DFT results

Q: What does MACE-MPA-0 (machine-learned potential) give for Sc2SbSe [R-3m]?
A: The volume is 23.0 Å³/atom.

Q: What does rigid-ion Morse (force field) give for BaMg2Si2O7 [#15] (-1% uniaxial strain along [100])?
A: The volume is 13.2 Å³/atom.
Experiment gives unstrained BaMg2Si2O7 (C2/c) a volume of 13.19 Å³/atom (diffraction).